Calculated properties

Compound & Space group & Case & Theory & Remark & Result & lab value \\
\hline
YRu & No. 221 & - & r2SCAN+D3(BJ)-ATM & - & density of states within about 0.2 eV of the Fermi energy 0.660 states/eV per atom; average Fermi velocity 7.030 10⁵ m/s & - \\
Ba2PbTiO6 & Fm-3m & +1% biaxial strain in the (001) plane & vdW-DF-C09 & - & V/N 14.4 Å^3/atom & - \\
FeBi2F8 & No. 12 & under biaxial strain of +1.5% in the (001) plane, other dimensions fixed & r2SCAN & - & largest local spin magnetic moment μ_spin 3.540 Bohr magnetons; strain-induced change in total energy 3.419 meV atom⁻¹; average in-plane normal stress (+ tensile, − compressive) 2.445 GPa & - \\
brannerite-type zinc metavanadate & - & -2% [001] uniaxial strain & HSE06 & - & calculated energy gap 3.53 eV & unstrained ZnV2O6 (C2/m): band gap = 2.09 eV (powder, diffuse reflectance) \\
LiMnI4 & No. 10 & - & r2SCAN+rVV10 & - & magnetization M 0.67 μB per atom & - \\
ordered Cd0.5Zn0.5O & No. 141 & - & PBEsol & - & V/N 11.5 Å^3/atom & - \\
SrMn2N3 & No. 63 & under biaxial strain of -2.25% in the (010) plane, other dimensions fixed & MACE-MPA-0 (machine-learned potential) & - & strain-induced change in total energy 7.440 meV atom⁻¹; average in-plane normal stress (+ tensile, − compressive) -4.007 GPa & - \\
Fe3Sn & No. 194 & - & r2SCAN & - & density of states within about 0.2 eV of the Fermi energy 0.526 states/eV per atom; degree of spin polarisation around E_F -32.56 %; largest local spin magnetic moment μ_spin 2.788 Bohr magnetons & ordered moment = 2.27 μB (D0_19, for Fe, 77 K) \\
Ag7In & Fm-3m & - & SevenNet-0 (machine-learned potential) & - & longitudinal sound velocity v_l (polycrystalline) 3.298 km s⁻¹; polycrystalline shear wave velocity 1.223 km s⁻¹; elastic-constant Debye temperature T_D 156.1 K & - \\
YZr2N3 & No. 139 & - & r2SCAN & - & unit cell dimension a 3.312 Å; unit-cell edge length c 14.02 Å; crystal density 6.769 g cm⁻³; mean nearest-neighbor separation 2.285 Å & - \\
ordered Ge0.5Sn0.5S0.75Te0.25 & No. 8 & - & HSE06 & - & calculated energy gap 0.43 eV & - \\
NbCo2Al3 & No. 123 & - & SevenNet-0 (machine-learned potential) & without LO-TO splitting & maximum zone-center phonon frequency (no LO-TO splitting) 354 cm^-1 & - \\
Ni & R-3m & - & PBEsol & - & density of states within about 0.2 eV of the Fermi energy 1.772 states/eV per atom; average Fermi velocity 2.183 10⁵ m/s; degree of spin polarisation around E_F -80.70 %; Voigt–Reuss–Hill shear modulus 97.94 GPa; Hill Young's modulus E_H 257.2 GPa; c11 383.2 GPa & Ni (Fm-3m): shear modulus = 76 GPa (electroformed), Young's modulus = 207 GPa \\
TiTa4Fe5 & No. 123 & -1.2% biaxial strain parallel to (001) & r2SCAN & - & magnetization M 0.38 μB per atom & - \\
Co5Ni & No. 65 & +1.6% axial strain along [100] at fixed cross-section & r2SCAN & - & mean nearest-neighbor separation 2.475 Å; shortest Co–neighbor distance in the first coordination shell 2.474 Å; distance from Co to its farthest first-shell neighbor 2.504 Å & - \\
iron distannide & No. 140 & under biaxial strain of -2.4% in the (001) plane, other dimensions fixed & PET-OMat-S (machine-learned potential) & - & strain-induced change in total energy 14.86 meV atom⁻¹; average in-plane normal stress (+ tensile, − compressive) -5.688 GPa & - \\
CoRh3Bi4P4 & No. 1 & -3% biaxial strain parallel to (100) & PBEsol+DMFT & - & largest long-lived d-shell local moment in the paramagnetic state 0.072 Bohr magnetons; largest instantaneous d-shell moment m_inst 1.359 Bohr magnetons; quasiparticle mass enhancement factor m*/m_b 1.069 & - \\
GeZr3SnO10 & No. 160 & - & MACE-MPA-0 (machine-learned potential) & - & ΔE_f -2.62 eV atom⁻¹ & - \\
Hf3AgCu2Zn3 & P-62m & - & PBEsol & - & ΔE_f -0.19 eV atom⁻¹ & - \\
Sc2In3YN6 & No. 156 & - & PBEsol & doubtful & directionally averaged hole effective mass (harmonic mean) 0.431 m_e & - \\
Pt5Pd2Zn & No. 139 & -1.2% biaxial strain parallel to (100) & SOGGA11 & - & density of states within about 0.2 eV of the Fermi energy 0.993 states/eV per atom & - \\
YNiIn & No. 12 & - & r2SCAN & - & V/N 20.7 Å^3/atom & - \\
Zn4O3Se & No. 121 & lattice parameters set to Zn4O3S values & HSE06 & - & calculated energy gap 1.92 eV & - \\
hexagonal Laves phase YOs2 & - & +1.2% biaxial strain parallel to (0001) & r2SCAN & doubtful & strain-induced change in total energy 4.022 meV atom⁻¹ & - \\